Simulation summary

Q: What does DFT (PBE) give for ZrTiO4 [Cmmm] (+1.6% biaxial strain in the (100) plane)?
A: The calculated VBM–CBM gap is 2.03 eV.
In experiments on unstrained ZrTiO4 (alloy, Pbcn), the band gap is 3.65 eV (diffuse reflectance at room temperature).

Q: What does r2SCAN meta-GGA give for tetragonal ZrAl2SrO6 [P4/mmm] (at 2 gigapascals)?
A: The calculated VBM–CBM gap is 2.15 eV.

Q: What does HSE06@PBE give for wurtzite cadmium selenide (uniaxially strained by +3% along [11-20], zero transverse strain)?
A: The calculated VBM–CBM gap is 1.43 eV.
When unstrained CdSe (α, P63mc) is measured, the band gap is 1.74 eV (298 K).

Task: estimate the GW (G0W0@PBE) result for half-Heusler titanium nickel tin.
Answer: calculated VBM–CBM gap 0.71 eV

Q: What does DFT (PBEsol) give for CoPt2Ni3Si6 [P4mm] (+1% biaxial strain in the (001) plane, other dimensions held)?
A: The calculated VBM–CBM gap is 0.00 eV.

Task: estimate the DFT (PBE) result for Mn2CoNi [Pmmm] (-1.2% biaxial strain in the (010) plane).
Answer: calculated VBM–CBM gap 0.00 eV

Task: estimate the PBEsol0 result for tetragonal CrO (chromium monoxide) [P42/mmc].
Answer: calculated VBM–CBM gap 3.94 eV

Task: estimate the HSE06@PBE result for triclinic ordered HfSn0.5Si0.5O4 [P-1].
Answer: calculated VBM–CBM gap 4.85 eV

Task: estimate the HSE06@PBE result for AgAsS2 [R-3].
Answer: calculated VBM–CBM gap 1.94 eV
Experiment gives AgAsS2 (phase not stated) a band gap of 2.08 eV (295 K, indirect, polarization perpendicular to crystal axis, indirect absorption edge).

Task: estimate the DFT (PBEsol) result for orthorhombic AlGaInN3 [Imm2].
Answer: calculated VBM–CBM gap 1.15 eV

Task: estimate the GLLB-SC result for trigonal HfSiC2 [P3m1] (P3m1 site ordering, fraction of unlike pairs = 12%).
Answer: calculated VBM–CBM gap 1.50 eV

Task: estimate the GFN1-xTB (tight binding) result for NbPt3S6Se2 [P2/m] (-1% biaxial strain in the (100) plane).
Answer: calculated VBM–CBM gap 0.00 eV

Q: What does PBE+D3(BJ) give for monoclinic ZnCu7 [P2/m] ((001) plane strained biaxially by -0.8%)?
A: The calculated VBM–CBM gap is 0.00 eV.

Q: What does GW (G0W0@PBE) give for PtS [P42/mmc] (+2% biaxial strain in the (001) plane, other dimensions held)?
A: The calculated VBM–CBM gap is 1.15 eV.
Measurements on unstrained PtS (P42/mmc) find an optical gap of 0.8 eV (300 K, direct).

Q: What does HSE06@PBE give for TlMgLaMoO6 [F-43m]?
A: The calculated VBM–CBM gap is 2.20 eV.

Task: estimate the AM05 result for La2Sb [I4/mmm].
Answer: calculated VBM–CBM gap 0.00 eV
In the lab, it shows a band gap of 0 eV (a metal, no gap).

Q: What does DFT (PBE) give for a nanosheet of ordered W0.5Mo0.5S2?
A: The calculated VBM–CBM gap is 0.00 eV.

Q: What does PBE0@PBE give for orthorhombic ordered In0.5Ga0.5P0.5As0.5 [Pmm2]?
A: The calculated VBM–CBM gap is 1.61 eV.

Task: estimate the HSE06@PBE result for trigonal MgBr2 (magnesium bromide) [P-3m1] (using the MgCl2 cell parameters).
Answer: calculated VBM–CBM gap 5.97 eV

Q: What does revTPSS give for monoclinic ordered In0.25Al0.75As [Cm] (uniaxial strain ε = +2% along [001])?
A: The calculated VBM–CBM gap is 1.26 eV.

Q: What does DFT (PBE) give for monoclinic Sn2NiCuAg4 [Pm] ((001) plane strained biaxially by -3.6%)?
A: The calculated VBM–CBM gap is 0.00 eV.

Q: What does DFT (PBE) give for rhombohedral LiScF4 [R-3m]?
A: The calculated VBM–CBM gap is 5.96 eV.

Task: estimate the DFT (PBEsol) result for rhombohedral Fe3Y [R-3m] (uniaxial strain ε = -0.75% along [0001]).
Answer: calculated VBM–CBM gap 0.00 eV

Q: What does HSEsol give for trigonal TiSiC2 [P3m1] (uniaxial strain ε = +4.5% along [1-100])?
A: The calculated VBM–CBM gap is 1.64 eV.